Calculated properties

BaO3Zr in P63/mmc by PBE -> calculated VBM–CBM gap 2.88 eV; vs lab value: BaO3Zr (perovskite, Pm-3m): band gap = 5.0 eV (powder, optical spectroscopy)
Ga3Pt5 in Cmmm, at 15 GPa by PBEsol -> calculated VBM–CBM gap 0.00 eV
TlSe-type InTe2Tl by PBE0 -> calculated VBM–CBM gap 1.23 eV; vs lab value: band gap = 0.86 eV (indirect)
MgZn3O4 in Amm2 by HSE06@PBE -> calculated VBM–CBM gap 2.97 eV; vs lab value: MgZn3O4 (alloy, P63mc): band gap = 3.83 eV (film, optical absorption)
Cu3SbSe4 in R3m by PBE -> calculated VBM–CBM gap 0.00 eV; vs lab value: Cu3SbSe4 (I-42m): band gap = 0.29 eV (roughly, a direct gap, at room temperature, by diffuse reflectance, on a polycrystal)
Bi2GeTe4, nanosheet, biaxially strained in plane by +1% by HSE06 -> calculated VBM–CBM gap 0.62 eV
AgCuAl3 in Cm, +2.4% uniaxial strain along [100], other dimensions held by r2SCAN -> calculated VBM–CBM gap 0.00 eV
ordered AlP0.5As0.5 in P-4m2 by PBEsol0 -> calculated VBM–CBM gap 2.56 eV